First-principles data

Mn3GaN [Pm-3m], nonmagnetic calculation by GGA-PBEsol -> density of states within about 0.4 eV of the Fermi level 1.386 states/eV per atom, energy relative to the ferromagnetic start 103.8 meV per Mn atom
Ga3As2Sb [P3m1], cell parameters taken from In3As2Sb by GGA-PBEsol (remark: doubtful) -> density of states within about 0.2 eV of the Fermi level 0.062 states/eV per atom
BaSrRuTiO6 [P4/nmm] by GGA-PBEsol -> net magnetic moment 0.06 μB per atom
Bi2Te3-type In2Te3, cell parameters taken from Sb2Te3 by r2SCAN+D3(BJ) -> mean distance to the nearest neighbour 2.941 Å, mean distance from the In site to its 6 nearest neighbours 3.029 Å
Ba2ZrTiO6 [P4/mmm] by PBEsol0 -> calculated smallest direct gap 4.178 eV
La2PtSnO6 [R-3] by r2SCAN+rVV10 (remark: doubtful: it includes the strain energy of another functional's geometry) -> formation energy -2.40 eV per atom
bcc Fe [Im-3m], +4.5% biaxial strain in the (111) plane, other dimensions held by MEAM (force field) -> energy relative to the unstrained cell 54.74 meV/atom, mean in-plane stress, positive in tension 14.73 GPa
ScAlN2 [C2/m] by r²SCAN -> energy relative to the Cm order -17.26 meV/atom
defect chalcopyrite ZnGa2S4 [I-4], +1% uniaxial strain along [100] by r²SCAN -> mean electron effective mass 0.24 electron masses
ScCrInC [P-6m2] by GGA-PBEsol -> density 6.309 g/cm³, mean distance to the nearest neighbour 2.307 Å, lattice constant a 3.111 Å, lattice constant c 14.06 Å, mean distance from the Cr site to its 3 nearest neighbours 2.002 Å
Mg2SiO4 [Fd-3m], -0.8% uniaxial strain along [110] by MACE-MPA-0+D3(BJ) (machine-learned potential) -> volume 9.5 Å³ per atom [lab value: unstrained Mg2SiO4 (Fd-3m): volume 9.36 Å³/atom (diffraction)]
Ca3Mn2O7 [Cmcm], -1.2% biaxial strain in the (001) plane by GGA-PBEsol -> net magnetic moment 0.50 μB per atom